mBJ run on xenotime yttrium(III) phosphate (#141) finished: calculated smallest direct gap = 7.701 eV; vs expt.: optical gap 8.55 eV (powder, 7 K, exciton peak in VUV luminescence excitation spectrum)
SCAN run on CdS2Zn (#115), +2.4% equibiaxial strain in (001) finished: calculated smallest direct gap = 1.886 eV
DFT-PBE run on ScInN2 (P3m1) finished: calculated smallest direct gap = 1.375 eV
PBE0 run on c-boron monoarsenide, (111) biaxial strain, ε∥ = +1.6%, ε⊥ = 0 finished: calculated smallest direct gap = 4.658 eV; vs expt.: unstrained BAs (F-43m): smallest direct gap 4.12 eV (298 K, ellipsometry)
DFT-HSE06 run on CdI2 (R-3m) finished: calculated smallest direct gap = 3.112 eV; vs expt.: CdI2 (P63mc): smallest direct gap 3.8 eV (at an unstated temperature, by optical reflectivity, on a single crystal)
HSE06@PBE run on sphalerite-type cadmium(II) telluride finished: calculated smallest direct gap = 1.429 eV; vs expt.: band gap 1.45 eV (298 K)
GW (G0W0@PBE) run on half-Heusler PdSnZr finished: calculated smallest direct gap = 1.587 eV
DFT-PBEsol run on zinc-blende GaAs (F-43m), at 0.5 GPa finished: calculated smallest direct gap = 0.478 eV; vs expt.: GaAs (sphalerite, F-43m) at ambient pressure: band gap 1.43 eV (at Γ)
DFT-r2SCAN run on zinc-blende aluminium arsenide, under 1 GPa pressure finished: calculated smallest direct gap = 2.727 eV; vs expt.: AlAs (zinc blende, F-43m) at ambient pressure: smallest direct gap 2.9 eV (photoresponse of surface barrier contact)
GLLB-SC run on O3-lithium cobalt dioxide, -1.2% equibiaxial strain in (0001) finished: calculated smallest direct gap = 2.641 eV
B3LYP run on α-GeTe (R3m), +2% biaxial strain in the (0001) plane finished: calculated smallest direct gap = 1.569 eV
GW (G0W0@PBE) run on AlB2N2P (#119) finished: calculated smallest direct gap = 2.216 eV
HSE03 run on AlN2Sc (#129), (001) biaxial strain, ε∥ = +2.4%, ε⊥ = 0 finished: calculated smallest direct gap = 1.125 eV
GW (G0W0@PBE) run on rock-salt potassium iodide finished: calculated smallest direct gap = 6.052 eV; vs expt.: band gap 6.2 eV (rocksalt)
HSE06@PBE run on c-boron monophosphide, uniaxial [111] strain of -0.75% finished: calculated smallest direct gap = 4.237 eV; vs expt.: BP (F-43m): smallest direct gap 4.25 eV (film, photo- and electroreflectance)
GW (G0W0@PBE) run on rock-salt zinc monoxide finished: calculated smallest direct gap = 3.471 eV; vs expt.: ZnO (P63mc): band gap 3.34 eV
optB88-vdW run on digallium trisulfide (#12) finished: calculated smallest direct gap = 0.406 eV; vs expt.: Ga2S3 (Cc): band gap 3.2 eV
HSE06@PBE run on S2TlY (#166) finished: calculated smallest direct gap = 3.311 eV
B3PW91 run on InAlP2 (P-4m2), +1.6% biaxial strain in the (100) plane finished: calculated smallest direct gap = 2.672 eV; vs expt.: Al0.5In0.5P (alloy, F-43m): smallest direct gap 2.69 eV (film, 5 K)
DFT-PBE run on GaN3ScY (#156), at the lattice parameters of YScInN3 finished: calculated smallest direct gap = 1.897 eV
revPBE run on HSeY (#187), uniaxial [11-20] strain of +2.4% finished: calculated smallest direct gap = 1.768 eV
HSE06@PBE run on B2NP (#115), uniaxial [001] strain of -0.5% finished: calculated smallest direct gap = 1.352 eV
DFT (LDA) run on SiSn (#187) (remark: doubtful: the gap is so narrow that the bands may be crossed or inverted) finished: calculated smallest direct gap = 0.128 eV
HSE06@PBE run on rock-salt NaCl (Fm-3m) finished: calculated smallest direct gap = 6.492 eV; vs expt.: band gap 9.0 eV (approximate, optical absorption)
HSE06@PBE run on BeHgS2 (#160), [0001] axis strained by +3.6%, remaining dimensions unchanged finished: calculated smallest direct gap = 1.524 eV
DFT-PBE run on half-Heusler GeNiTi (#216) finished: calculated smallest direct gap = 1.371 eV
HSE06@PBE run on antiperovskite ClNa3O, +1% equibiaxial strain in (001) finished: calculated smallest direct gap = 3.662 eV
DFT (LDA) run on Zn2SSe (P3m1), -0.8% biaxial strain in the (0001) plane finished: calculated smallest direct gap = 1.356 eV
DFT-PBEsol run on zinc-blende ZnSe (F-43m) finished: calculated smallest direct gap = 1.255 eV; vs expt.: band gap 2.67 eV (300 K, direct)
PBE0@PBE run on beta-cristobalite-type germanium(IV) oxide (#122) finished: calculated smallest direct gap = 6.769 eV; vs expt.: GeO2 (rutile, P42/mnm): band gap 4.68 eV (10 K, optical absorption)
rSCAN run on α-lithium aluminium oxide (#166), under 1.5 GPa pressure finished: calculated smallest direct gap = 7.843 eV
DFT-PBEsol run on GeSi3 (#156), -0.8% equibiaxial strain in (0001) finished: calculated smallest direct gap = 0.733 eV